Calculated properties

Q: What does PET-OMat-S (machine-learned potential) give for a Bi-on-Te substitution in Sn2S2SeTe (P3m1) (at a (0001) biaxial strain of -2% (ordered structure's axes), site fraction 1/4) (remark: doubtful: it includes the strain energy of another functional's geometry)?
A: The substitution energy E_sub is -0.18 eV.

Task: estimate the SevenNet-0+D3(BJ) (machine-learned potential) result for BiSbSe2Te (C2/m).
Answer: minimum optical phonon frequency ω_min at the Γ point (imaginary modes negative) 30.01 cm^-1

Q: What does r2SCAN+D3(BJ)-ATM give for KY2CuS4 (Cmcm)?
A: The formation energy per atom is -2.02 eV atom⁻¹.

Task: estimate the GGA-PBEsol result for a 2D sheet of SbAsO4.
Answer: CBM depth below vacuum 3.23 eV

Q: What does GGA-PBE give for Al2InScO6 (R3)?
A: The formation energy per atom is -2.73 eV atom⁻¹.

Q: What does GGA-PBEsol give for the (110) facet of L10 PdNi (9.4-Å-thick slab)?
A: The net magnetization is 0.56 Bohr magnetons per atom.

Task: estimate the r²SCAN result for Li substituting for Mg in MgZn3O4 (P3m1) (1 in 4).
Answer: substitution energy E_sub 3.48 eV

Task: estimate the PBE+D3(BJ) result for a 2D sheet of SnSSe (Cm) (2-layer) (remark: doubtful).
Answer: ionization energy 6.03 eV

Task: estimate the optB88-vdW result for the (0001) surface of alpha-quartz GeO2 (P3221) (9.5 Å film).
Answer: surface energy 1.08 J/m2

Task: estimate the GGA-PBEsol result for the (101) surface of ZrO2 (P42/nmc) (8.8 Å film).
Answer: ionization energy 6.82 eV

Task: estimate the optB88-vdW result for ScBiSe2Te (R3m).
Answer: formation energy per atom -0.92 eV atom⁻¹

Experimentally, InAs0.50Sb0.50 (alloy, zinc blende, F-43m) has a band gap of 0.11 eV (film, 5 K, magneto-infrared transmission).
Q: What does HSE give for the (11-20) facet of In2AsSb (P3m1) (8.9-Å-thick slab)?
A: The calculated lowest direct bandgap is 1.595 eV.